DFT results

[r2SCAN] PbMg2ZnSe4 [Pm, #6]: lowest q = 0 optical phonon frequency ν_opt (minus sign if imaginary) = 29.75 cm^-1
[RPA@r2SCAN] MoIr [Cmmm, #65] (remark: doubtful: it includes the strain energy of another functional's geometry): ΔE_f = -0.2 eV per atom
[PBEsol+DMFT] TiGaAs [P4/nmm, #129]: computed band-gap energy = 0.0 eV
[HSE06] MgZn2SeTe2 [Imm2, #44]: computed band-gap energy = 2.5 eV
[MACE-MPA-0+D3(BJ) (machine-learned potential)] La2YScO8 [Cm, #8]: bulk modulus K = 142 GPa
[HSE06] ZrSn3Te7Se [Pm, #6] (remark: doubtful: it includes the strain energy of another functional's geometry): enthalpy of mixing ΔH_mix from the P2/m end members ZrSn3Se8 and ZrSn3Te8 = -2.959 meV/atom
[PBEsol] Pt5RuGe2Si [Amm2, #38]: DOS within ~0.2 eV of E_F = 0.448 states/eV per atom, isotropic shear modulus μ (Hill approximation) = 50.78 GPa, E_Hill = 141.2 GPa, polycrystalline Poisson's ratio ν (Hill average) = 0.391, longitudinal sound velocity v_l (polycrystalline) = 4.272 km s⁻¹, transverse sound velocity v_t of the polycrystalline aggregate = 1.811 km s⁻¹
[PBEsol] Y3Cu2PdIn3 [P-62m, #189] (remark: doubtful): enthalpy of mixing ΔH_mix from the P-62m end members YCuIn and YPdIn = 14.58 meV/atom
[r2SCAN+D3(BJ)] SrZrSi2O7 [C2, #5], under biaxial strain of +2% in the (001) plane: ε_s = 13
[HSE06] Pb3S2Se [Immm, #71]: computed direct gap E_g,dir = 0.852 eV
[r2SCAN] BaAuZn2 [R-3m]: ΔE_f = -0.4 eV per atom
[SevenNet-l3i5 (machine-learned potential)] Sn2Bi2Te5 [Cm]: average volume per atom = 36 A^3/atom
[WC] Y3PtAl3Si2 [P-62m, #189]: computed band-gap energy = 0.0 eV
[rev-vdW-DF2] InBi [P4/nmm]: average volume per atom = 32 A^3/atom; vs expt.: volume = 29.88 Å³/atom (diffraction)
[PBEsol] SrAg2GeS4 [I222, #23] (remark: doubtful: the gap is so narrow that the bands may be inverted): electron band mass = 0.24 m_0
[PBEsol] La2ScInO6 [R-3]: electron band mass = 2.79 m_0
[HSE06] MgTiRu2 [P4/mmm, #123], constrained to the MgVRu2 lattice: computed band-gap energy = 0.0 eV
[HSE06] ScMg2Sb [P4/mmm, #123]: computed band-gap energy = 0.0 eV
[r2SCAN] Cs2Mg2PAs [P4mm, #99] (remark: without LO-TO splitting): highest phonon wavenumber at q = 0 (without LO–TO splitting) = 315 cm^-1
[revTPSS] Al5P3Sb2 [R3m, #160]: computed direct gap E_g,dir = 0.837 eV
[PBEsol] InGaB2As3Sb [Cm, #8]: ΔE_f = 0.1 eV per atom
[HSEsol] MgTiPdIn [P4mm, #99]: DOS within ~0.2 eV of E_F = 0.413 states/eV per atom
[PBEsol] Hf2ZrIr6Pt3 [C2/m, #12], biaxially strained by +1.5% in the (001) plane, cell otherwise fixed: lowest q = 0 optical phonon frequency ν_opt (minus sign if imaginary) = 86.30 cm^-1
[PBEsol] La2ZnCd [Pmm2]: lowest q = 0 optical phonon frequency ν_opt (minus sign if imaginary) = 36.98 cm^-1
[HSE06] TiNbGe [Ima2, #46]: computed band-gap energy = 0.0 eV
[HSE06] YAuCuIn [Imm2]: DOS within ~0.4 eV of E_F = 0.299 states/eV per atom
[r2SCAN] VAlC2 [P3m1]: intrinsic resistivity at 300 K = 37 μΩ-cm
[r2SCAN+rVV10] Mo2PtRh [I4/mmm, #139]: average volume per atom = 15 A^3/atom
[r2SCAN] Ge2BiSbSe5 [Cm]: ΔE_f = -0.2 eV per atom
[PBEsol] Cu3Zn2Al [Cmmm, #65], constrained to the Au3Zn2Al lattice: lowest q = 0 optical phonon frequency ν_opt (minus sign if imaginary) = -26.32 cm^-1
[PBEsol] Li2CdSiSeSTe2 [Cm]: average volume per atom = 25 A^3/atom
[LDA] Sr2ZnTe2F2 [P-4m2, #115], biaxially strained by +3.6% in the (100) plane, cell otherwise fixed: strain energy = 21.90 meV/atom, direction-averaged in-plane stress σ_ip (positive for tension) = 3.966 GPa